Computed values

| Compound | Symmetry | Case | Theory | Remark | Result | measured |
|---|---|---|---|---|---|---|
| (121)-oriented tetragonal Ir4 Rh1 surface | I4/m | - | r²SCAN+rVV10 | - | vacuum work function 5.55 eV | - |
| orthorhombic Hf4 O32 Pb1 Sr23 | Cmmm | - | DFT-r2SCAN | - | formation enthalpy -3.11 eV per atom | - |
| β-TaON | P21/c | neutral V_N, N-rich | DFT-r2SCAN | - | E_form 3.04 eV | - |
| tetragonal Ca1 Cu1 Ge2 Zn1 | I-4m2 | - | DFT-r2SCAN | - | V/N 18.0 A^3/atom | - |
| cubic Ru2 Sc1 Zr1 | Fm-3m | - | DFT-r2SCAN | - | calculated band-gap energy 0.00 eV | - |
| hexagonal B1 Fe6 Ge2 | P-62m | - | DFT-r2SCAN | - | net magnetization 1.53 Bohr magnetons per atom | - |
| Bi16FeSn15O56 | C2/m | - | DFT-PBEsol | the magnetic order is undecided | maximum magnetic moment on an individual atom 2.91 μB; μ0M 0.04 T | - |
| KCuTe | P4/nmm | - | r²SCAN+rVV10 | - | calculated band-gap energy 1.00 eV | - |
| Ba16YAg8Sc7O32 | I4/mmm | - | DFT-HSE06 | - | calculated band-gap energy 3.16 eV | - |
| BaAl4O7 | Pnma | - | DFT-r2SCAN | - | high-frequency dielectric constant 2.79; lowest optical phonon frequency at Γ 43 cm^-1; top of the phonon spectrum at Γ with the LO–TO correction applied 985 cm^-1 | - |
| tetragonal Ba1 La2 S5 Zn1 | I4/mcm | - | DFT-HSE06 | - | calculated band-gap energy 2.30 eV | - |
| Zr3Bi | I-4 | (110) surface | DFT-r2SCAN | - | vacuum work function 3.45 eV | - |
| orthorhombic Ca2 O7 Sb2 | Imma | - | DFT-HSE06 | - | calculated band-gap energy 3.85 eV | optical gap = 4.5 eV (from a Tauc plot, at an unstated temperature, by diffuse reflectance, on a powder) |
| marcasite-type RuSb2 | Pnnm | - | DFT-HSE06 | - | calculated direct band gap 0.90 eV; calculated electronic band gap Eg with SOC included 0.52 eV | smallest direct gap = 0.79 eV (orthorhombic marcasite-type, single crystal, along c, infrared reflectivity), band gap = 0.29 eV (orthorhombic marcasite-type, single crystal, electrical resistivity) |
| (100)-oriented alpha-PdBi2 surface | - | - | DFT-r2SCAN | - | γ_surf 0.31 J m⁻² | - |
| (010)-oriented monoclinic Al2 Si4 Ta3 surface | C2 | - | DFT-r2SCAN | - | γ_surf 2.14 J m⁻² | - |
| AlAsO3 | R-3 | - | optB86b-vdW | - | calculated band-gap energy 3.90 eV | - |
| Sr6Cu3N5 | P42mc | - | r²SCANh | - | calculated direct band gap 1.51 eV; mass density 4.80 g/cm³; energy relative to competing phases -15 meV atom⁻¹ | - |
| cubic Laves phase ZrZn2 | - | - | DFT-r2SCAN | - | mass density 7.42 g/cm³; energy relative to competing phases -52 meV atom⁻¹; E_coh 3.25 eV per atom; DOS at the Fermi level 0.44 per eV per atom | density = 7.16 g/cm³ (cubic) |
| orthorhombic In32 Po1 S15 Se32 | Imm2 | - | HSEsol | - | net magnetization 0.00 Bohr magnetons per atom | - |
| Mg1 O1 | - | - | r²SCAN+rVV10 | - | shear modulus 138 GPa; E 326 GPa | shear modulus = 130 GPa, Young's modulus = 300 GPa (rock-salt) |
| hexagonal Co3 Pd1 | P63/mmc | La in dilute solid solution | DFT-r2SCAN | - | ΔH_sol(La) 2.02 eV; La solution enthalpy at saturation 5.39 eV; lattice volume change per dissolved lanthanum atom 19.0 Å3 | - |
| rhombohedral As1 Cu1 Ge1 Te1 | R3m | Cu_i | r²SCAN+rVV10 | with one Ge atom pushed out of its site, with the framework broken | Cu binding energy (one added atom) -0.74 eV | - |
| (210)-oriented cubic Ba3 In1 N1 surface | Pm-3m | - | DFT-r2SCAN | - | γ_surf 0.36 J m⁻² | - |
| cubic Rh1 Sn1 | P213 | - | DFT-r2SCAN | - | mass density 10.75 g/cm³; energy relative to competing phases 27 meV atom⁻¹; E_coh 4.81 eV per atom; DOS at the Fermi level 0.22 per eV per atom | - |
| (001)-oriented D022 TaAl3 surface | I4/mmm | sites: 2 | the study of adsorption in the RPA (on RPBE's orbitals and structures) | - | energy of on-top CO relative to the most favourable alternative site in the random-phase approximation -0.15 eV | - |
| ScAsTe | Pnma | (101) surface | r²SCAN+rVV10 | - | χ (semilocal DFT) 3.99 eV; ionization potential (semilocal DFT) 4.32 eV | - |
| monoclinic Ca15 Sb16 Sc1 Sr8 | Cm | - | HSEsol | - | mass density 3.89 g/cm³; energy relative to competing phases 24 meV atom⁻¹ | - |
| rhombohedral Se1 Te1 Zn2 | R3m | Ge_Te | r²SCAN+rVV10, against HSE06's band edges | - | EC − ED 1.28 eV | - |
| tetragonal Cu1 Ga1 S3 Zn1 | I-42d | elements: metals | DFT-HSE06 | - | minimum anti-site pair energy 0.31 eV | - |
| CsCuTe3 | C2/c | (010) surface | HSE06, as a correction to r²SCAN | - | electron affinity (EA) from the HSE06 hybrid functional 3.26 eV; ionisation energy (IE) of the most stable crystal face calculated with HSE06 4.13 eV | - |
| cubic Na3 Pd1 | Fm-3m | - | DFT-r2SCAN | - | net magnetization 0.00 Bohr magnetons per atom | - |